orthorhombic Mo3W2Ta (Cmm2) was studied in DFT-PBEsol, where its density of electronic states g(E) within roughly 0.2 eV on either side of the Fermi level equals 0.469 states/eV per atom.

Within SevenNet-0+D3(BJ) (machine-learned potential), monoclinic BiSbSe2Te (P2/m) (remark: without LO-TO splitting) is found to have a highest Γ-point phonon frequency of 174 cm⁻¹. Measurements on BiSbSe2Te (alloy, R-3m) find a highest zone-centre phonon of 186.6 cm⁻¹ (5 K, Raman).

hexagonal GaInO3(10-10) surface (d_slab = 5.8 Å) was studied in DFT-PBEsol, where its ionization energy equals 6.38 eV.

Within RPBE, bcc potassium(111) surface (d_slab = 16.6 Å) (remark: doubtful) is found to have a density of electronic states g(E) within roughly 0.2 eV on either side of the Fermi level of 0.862 states/eV per atom.

The (11-20) surface of CsRbH2 (R-3m) (8.8 Å film) was studied in PBE+D3(BJ), where its ionization energy equals 2.73 eV.

monoclinic SnGeC2 (P2_1/m) was studied in r2SCAN+rVV10 (remark: doubtful: it includes the strain energy of another functional's geometry), where its E_f equals 0.65 eV per atom.

A V(As)^0 center (site 4 of 4) in monoclinic Al4PAs3 (Cm) (supercell size: 32 atoms) was studied in DFT-PBE (remark: doubtful), where its net spin magnetization integrated over the cell equals 0.332 Bohr magnetons and its max. atomic spin moment ms equals 0.026 Bohr magnetons.

Within DFT (LDA), orthorhombic In3N2As(100) surface (Imm2) (d_slab = 3.7 Å) is found to have an ionization energy of 5.34 eV.

Within r2SCAN+D3(BJ), a Cu(i)^0 center in trigonal SnTiS2Se2 (P3m1) (supercell size: 24 atoms) (remark: doubtful: the moment doesn't fit the electron count, so bands are partly filled on this k-mesh) is found to have a net spin magnetization integrated over the cell of 0.772 Bohr magnetons and a max. atomic spin moment ms of 0.276 Bohr magnetons.

A S(Se)^0 center in trigonal Sn2HfS5Se (P3m1) (supercell size: 36 atoms) was studied in r2SCAN+D3(BJ), where its average outward displacement of the defect's nearest neighbors equals -0.021 Å and its largest atomic shift in the host crystal equals 0.027 Å.

Within DFT-PBEsol, Se substituting for P in Al3PSb2 (I-4m2) (1 in 5) is found to have a substitution energy of 0.29 eV.

Within DFT-PBEsol, monoclinic PdCoSi2(001) surface (P2_1) (d_slab = 9.2 Å) is found to have a work function Φ of 4.82 eV.

Within DFT-PBE, Bi substituting for S in W2SSe3 (P3m1) (1 in 4) (remark: doubtful: the moment doesn't fit the electron count, so bands are partly filled on this k-mesh) is found to have a net spin magnetization integrated over the cell of 0.607 Bohr magnetons and a max. atomic spin moment ms of 0.165 Bohr magnetons.

Within PET-OMAD-S (machine-learned potential), Pd2SiGe (P21) (remark: doubtful: it relaxed to a cell whose proportions differ from the given one's by over 8%) is found to have a bulk elastic modulus of 145 GPa.

The (111) face of cubic tungsten (W) (Im-3m) (d_slab = 6.4 Å) was studied in EAM (force field), where its γ_surf equals 2.97 J m⁻². Experiment gives W (Im-3m) a mean surface energy of 2.9 J/m².

monoclinic SnGeSi2O8 (C2) was studied in DFT (LDA), where its electron effective mass m* equals 0.54 mₑ.

Within PBE+D3(BJ), the (110) face of cubic potassium fluoride (KF) (Fm-3m) (d_slab = 7.5 Å) (remark: doubtful: it includes the strain energy of another functional's geometry) is found to have a γ_surf of 0.56 J m⁻².

A Br(S) center (next to 2 Mo and 1 W) in orthorhombic MoW2NbS8 (Pmm2) (1-in-32 replacement) was studied in r2SCAN+D3(BJ), where its density of electronic states g(E) within roughly 0.4 eV on either side of the Fermi level equals 0.185 states/eV per atom.

monoclinic GaAl2Li3O6(010) surface (C2/m) (d_slab = 8.5 Å) was studied in vdW-DF-C09 (remark: doubtful: it includes the strain energy of another functional's geometry), where its γ_surf equals 2.51 J m⁻².

Within PBE+D3(BJ), a neutral Se vacancy (site 2 of 3) in Cd5ZnS3Se3 (P3m1) (48-atom cell, from the pure elements) (remark: doubtful: it includes the strain energy of another functional's geometry) is found to have a formation energy of 2.51 eV.

A V(O)^0 center (next to 2 Ge) in monoclinic GeSiN2O (Cm) (30-atom supercell, referenced to the pure elements) was studied in PBE+D3(BJ) (remark: doubtful: it includes the strain energy of another functional's geometry), where its formation energy equals 2.99 eV.

hcp nickel(0001) surface (P6_3/mmc) (d_slab = 10.2 Å) was studied in SevenNet-0 (machine-learned potential), where its γ_surf equals 1.68 J m⁻². As measured, Ni (Fm-3m) has a mean surface energy of 2.28 J/m².

The (110) surface of zinc-blende ZnS (F-43m) (11.4 Å film) was studied in HSE06@PBE, where its computed VBM–CBM gap equals 3.59 eV. Measurements on bulk ZnS (sphalerite, F-43m) find a band gap of 3.6 eV.

Within DFT-r2SCAN, tetragonal ScYN2 (P4/mmm) (remark: doubtful: it includes the strain energy of another functional's geometry) is found to have an E_f of -2.03 eV per atom.

An atomically thin sheet of monoclinic SnTiSe4 (P2/m) (1L) was studied in PBE+D3(BJ), where its work function Φ equals 5.72 eV.

rhombohedral SnPbI6 (R3) was studied in r2SCAN+D3(BJ), where its V/N equals 42.3 Å³/atom.

Within DFT-PBEsol, a Pt(Rh) center in B2 RhAl (Pm-3m) (Pt doping level: 25%) is found to have a lattice constant a of 2.996 Å, an average distance from the dopant site to its 8 nearest neighbors of 2.595 Å and a ΔV_atom/V_atom of 2.411 %.

rhombohedral aluminium sulfide (Al2S3) (R-3c) was studied in DFT-PBEsol, where its elastic stiffness constant C44 equals 51.99 GPa, its Voigt-Reuss-Hill Poisson ratio ν_VRH equals 0.269, its longitudinal acoustic velocity (polycrystalline average) equals 7.803 km/s, its vt (polycrystal) equals 4.389 km/s and its Debye temperature from elastic wave velocities equals 564.5 K.

half-Heusler PtMnSb(110) surface (d_slab = 4.4 Å) was studied in DFT-PBE, where its γ_surf equals 0.99 J m⁻².

An atomically thin sheet of orthorhombic In2PBr (Pmn2_1) (2-layer stack) was studied in PBE+rVV10L, where its electron effective mass m* equals 0.28 mₑ.

Within PBE+rVV10L, C54 titanium digermanide(100) surface (Fddd) (d_slab = 3.7 Å) (remark: doubtful: it includes the strain energy of another functional's geometry) is found to have a γ_surf of 1.62 J m⁻².

Within DFT-r2SCAN, rock-salt gallium nitride(001) surface (d_slab = 12.7 Å) is found to have an electron affinity of 4.17 eV. Experimentally, GaN (wurtzite, P63mc) has an electron affinity of 4.2 eV.